Compound	Symmetry	System	Method	Remark	Result	measured
InAlAs2	P3m1	-1% biaxial strain in the (11-20) plane	TASK	-	computed smallest valence-to-conduction band gap at the same k-point 1.853 eV	-
K2LiP	Cmcm	-	B3LYP	-	computed smallest valence-to-conduction band gap at the same k-point 2.382 eV	-
trigonal NaCuCdS2	P3m1	pressure: 3 GPa	DSH	-	computed smallest valence-to-conduction band gap at the same k-point 2.086 eV	-
Al2InGa5As7Sb	Pm	+1% uniaxial strain along [001]	HSEsol	doubtful: the result may owe much to the strain of another method's geometry	computed smallest valence-to-conduction band gap at the same k-point 0.217 eV	-
β-V2O5	P21/m	+2% biaxial strain in the (001) plane, other dimensions held	HSE06+D3(BJ)	-	computed smallest valence-to-conduction band gap at the same k-point 3.122 eV	unstrained V2O5 (Pmmn): smallest direct gap 2.3 eV (powder, diffuse reflectance)
orthorhombic BiSbOTe2	Cmc2_1	-	HSE06	-	computed smallest valence-to-conduction band gap at the same k-point 0.780 eV	-
monoclinic CaZn3O4	Cm	-	HSE06@PBE	-	computed smallest valence-to-conduction band gap at the same k-point 3.033 eV	-
SrZrO3	Pnma	-	PBEsol	-	computed smallest valence-to-conduction band gap at the same k-point 3.782 eV	-
hexagonal zinc(II) oxide	P6_3mc	-	HSE06	-	computed smallest valence-to-conduction band gap at the same k-point 2.400 eV; hole eff. mass (directional harmonic avg.) 0.665 mₑ	ZnO (wurtzite, P63mc): band gap 3.2 eV, hole mass 0.59 m_e (single value)
ZnInPO	Pmc21	-1.5% uniaxial strain along [100]	HSE06	doubtful	computed smallest valence-to-conduction band gap at the same k-point 0.370 eV	-
tetragonal Tl3SeO4F	I4/mcm	-	WC	-	computed smallest valence-to-conduction band gap at the same k-point 3.030 eV	-
orthorhombic Lu2SeO5	Aem2	-	r2SCANh	-	computed smallest valence-to-conduction band gap at the same k-point 4.241 eV	-
C14H8Se2	P21/c	+2% biaxial strain in the (100) plane	evGW@r2SCAN	-	computed smallest valence-to-conduction band gap at the same k-point 4.706 eV	-
monoclinic selenium	C2/c	-	HSE06+D3(BJ)	-	computed smallest valence-to-conduction band gap at the same k-point 1.822 eV	Se (P3221): smallest direct gap 1.95 eV (at an unstated temperature)
Tl2HfCl4Br2	C2/m	-	r2SCAN0	-	computed smallest valence-to-conduction band gap at the same k-point 5.798 eV	-
monoclinic C14H8S6	P2_1/c	pressure: 2 GPa	HSE06+D3(BJ)	-	computed smallest valence-to-conduction band gap at the same k-point 1.883 eV; hole eff. mass (directional harmonic avg.) 1.752 mₑ	-
triclinic Os2Sb2TeS	P-1	uniaxial [010] strain of -1.2%	HSEsol	-	computed smallest valence-to-conduction band gap at the same k-point 1.444 eV	-
monoclinic BaSrTl4Se4	P2/m	-	r2SCAN	-	computed smallest valence-to-conduction band gap at the same k-point 1.730 eV	-
BaSc2Te4O12	P-1	-3.6% uniaxial strain along [100]	sX-LDA	-	computed smallest valence-to-conduction band gap at the same k-point 4.601 eV; median energy of optical excitations 8.496 eV	-
tetragonal K3In2Br5	I4/mmm	ε_biax = -3.6% in the (100) plane, all other strains zero	GW (G0W0 from r2SCAN)	-	computed smallest valence-to-conduction band gap at the same k-point 2.630 eV	-
monoclinic Hf4Se5S3	Pm	33% unlike-species pairs, Pm ordering	HSE06+D3	-	computed smallest valence-to-conduction band gap at the same k-point 1.226 eV; energy relative to the Pm ordering with 54% unlike pairs -0.898 meV per atom	-
orthorhombic Cs2MgZnAg2S4	C222	-	HSEsol	-	computed smallest valence-to-conduction band gap at the same k-point 3.126 eV; median energy of optical excitations 6.921 eV	-
monoclinic Al2Se5	C2/m	pressure: 4.5 GPa	HSE06+D3	-	computed smallest valence-to-conduction band gap at the same k-point 2.342 eV	-
rhombohedral In6WO12	R-3	biaxial ε_∥ = +2.4%, (10-10) plane	LDA	-	computed smallest valence-to-conduction band gap at the same k-point 1.948 eV	-
triclinic C10H10Cl2CdN6O2	P-1	-	HSE06+D3	-	computed smallest valence-to-conduction band gap at the same k-point 3.972 eV	-
rhombohedral Ga2Al5As2Sb5	R3m	-	HSE06	-	computed smallest valence-to-conduction band gap at the same k-point 0.943 eV	-
CCl3F3Si	C2/m	at 1.5 GPa	r2SCAN+rVV10	-	computed smallest valence-to-conduction band gap at the same k-point 6.660 eV	-
tetragonal Ba2Ag2ZnO2S2	I4/mmm	-	r2SCAN+D3(BJ)	-	computed smallest valence-to-conduction band gap at the same k-point 1.365 eV	-
Rb2O	Fm-3m	on the lattice of K2O	sX-LDA	-	computed smallest valence-to-conduction band gap at the same k-point 3.630 eV	-
monoclinic C8H8BrNO2	P2_1	pressure: 2 GPa	LDA	-	computed smallest valence-to-conduction band gap at the same k-point 2.460 eV	-
orthorhombic Sn2SeTe	Pmn2_1	uniaxial [100] strain of +0.8%	evGW@r2SCAN	-	computed smallest valence-to-conduction band gap at the same k-point 1.118 eV	-
tetragonal Sr4Sb2O	I4mm	-	HSE06	-	computed smallest valence-to-conduction band gap at the same k-point 1.722 eV; hole eff. mass (directional harmonic avg.) 0.301 mₑ	-